Formula	Space group	System	Theory	Remark	Result	experimental value
copper aluminate	No. 227	-	DFT-r2SCAN	-	V/N 9.4 Å³/atom	volume 9.33 Å³/atom (diffraction)
(1 3 0) Ti$_3$CSb surface	No. 63	-	DFT-r2SCAN	on (130), next to Ti	energy barrier for H$_2$ dissociation from the molecularly adsorbed state (r²SCAN) 0.02 eV; r2SCAN transition-state energy for H$_2$ dissociation -0.37 eV; energy of dissociatively adsorbed H$_2$ with adjacent fragments, using the r²SCAN functional -0.77 eV	-
platinum nickel germanide Pt$_2$NiGe	No. 139	-	DFT-r2SCAN	-	maximum on-site magnetic moment 0.47 Bohr magnetons; magnetization 0.00 T; magnitude of the spin polarization at the Fermi level 0.00 %; energy gain of the FM state over the most stable alternative spin configuration -4 meV per magnetic atom	-
sodium gallium sulfide Na$_3$GaS$_3$	No. 14	-	DFT-r2SCAN	-	V/N 22.2 Å³/atom	-
La2Co2Te	P63/mmc	(10-14) surface	DFT-r2SCAN	-	workfunction 3.22 eV	-
In8Mo(PF6)7F6	P-1	-	DFT-HSE06	-	computed band-gap energy 2.31 eV	-
intermetallic ThRh$_2$In	No. 194	-	DFT-r2SCAN	-	ΔE$_f$ -0.80 eV per atom	-
B3 beryllium telluride	-	germanium dopant on a tellurium site	the study of a defect (r²SCAN, against HSE06's band edges, with one trapped carrier's self-interaction removed)	-	defect formation energy E$_f$ (E$_F$ at midgap, most favorable chemical potentials) 2.14 eV	-
DyZnPO	No. 166	-	DFT-r2SCAN	-	volumetric mass density 6.98 g/cm³; ΔE vs. competing phases -46 meV per atom	-
ScCuIn2	I4/mmm	-	DFT-r2SCAN	-	bulk modulus B$_0$ 81 GPa	-
LiTaO3	Pnma	-	DFT-r2SCAN	-	modulus of rigidity 77 GPa; tensile modulus 179 GPa	LiTaO3 (R3c): Young's modulus 200 GPa (approximate value); LiTaO3 (trigonal, R3c): shear modulus 92.02 GPa (298 K, Hill average of single-crystal elastic constants)
rubidium lithium sulfide RbLiS	No. 129	-	r²SCAN+rVV10	-	ΔE$_f$ -1.41 eV per atom	-
samarium copper phosphide SmCuP$_2$	No. 139	-	DFT-r2SCAN	4f moments left out	net magnetization 0.00 μ_B/atom	-
(0 0 1) intermetallic TiCo$_2$Al$_5$ surface	No. 139	-	DFT-r2SCAN	-	surface formation energy 1.85 J/m^2	-
calcium uranium nitride Ca$_5$UN$_5$	No. 12	-	DFT-HSE06	-	computed direct gap E$_g$^dir 1.67 eV	-
intermetallic VZn$_2$	No. 139	-	DFT-r2SCAN	-	ΔE$_f$ -0.12 eV per atom	-
intermetallic Zr$_2$TcAu	No. 123	-	DFT-r2SCAN	-	ΔE$_f$ -0.55 eV per atom	-
PrSeF	No. 129	-	r²SCAN+rVV10	-	volumetric mass density 6.70 g/cm³; ΔE vs. competing phases -20 meV per atom	-
thorium tantalum oxide ThTa$_2$O$_7$	No. 12	-	DFT-r2SCAN	-	ΔE$_f$ -3.44 eV per atom	-
MoTeSe	No. 62	neutral vacant molybdenum site, at the Mo-rich extreme	r²SCAN+rVV10	-	E$_f$ 4.79 eV	-
(10-14) intermetallic Sc$_2$Rh$_3$Ga surface	No. 164	-	RPBE	on (10−14), next to Rh and Sc	RPBE dissociative adsorption energy of CH$_4$ (adjacent fragments) -0.13 eV	-
tantalum niobium carbide Ta$_3$NbC$_4$	No. 221	-	DFT-r2SCAN	-	bulk modulus B$_0$ 334 GPa	-
magnesium indium tantalum oxide Mg$_2$InTaO$_6$	No. 146	-	evGW0 from r²SCAN	-	minimum direct band gap (evGW0) 6.68 eV	-
barium zinc oxide BaZn$_2$O$_3$	No. 71	manganese interstitial	the study of a defect (r²SCAN, against HSE06's band edges)	-	defect formation energy E$_f$ (E$_F$ at midgap, most favorable chemical potentials) 2.99 eV; formation energy of the interstitial with the Fermi level at midgap, referenced to the pure element 1.96 eV	-
(1 0 1) intermetallic AgGa$_2$ surface	No. 123	-	RPBE	relaxed again to a volume 12% larger than its try's	E$_{ads}$(H) from RPBE 0.48 eV; OH adsorption energy (RPBE) 0.14 eV; RPBE adsorption energy of H relative to that of OH 0.34 eV	-
hydrazine bisborane	No. 7	-	DFT-r2SCAN	-	modulus of rigidity 6 GPa; tensile modulus 15 GPa	-
beta-brass (CuZn)	No. 221	(1 1 0)-oriented surface	DFT-r2SCAN	-	energy of hydrogen adsorption with the regularized-restored SCAN (r²SCAN) functional -0.207 eV	-
intermetallic BaRhSn	No. 129	-	DFT-r2SCAN	-	V/N 29.2 Å³/atom	-
hafnium zirconium nitride HfZr$_5$N$_5$	No. 12	hydrogen interstitial	DFT-r2SCAN	in a cell of 22 atoms	binding energy of a single interstitial H atom 0.62 eV; V(host + one H atom) − V(host) -0.4 Å3	-
cubic molybdenum hexafluoride	-	-	HSE06+D3	-	V/N 18.4 Å³/atom	MoF6 (Pnma): volume 14.21 Å³/atom (diffraction)
copper tantalum oxide CuTaO$_3$	No. 12	-	r²SCAN+U	-	bulk modulus B$_0$ 63 GPa	-
intermetallic Ca$_2$PdZn$_2$	No. 71	-	r²SCAN+rVV10	-	ΔE$_f$ -0.46 eV per atom	-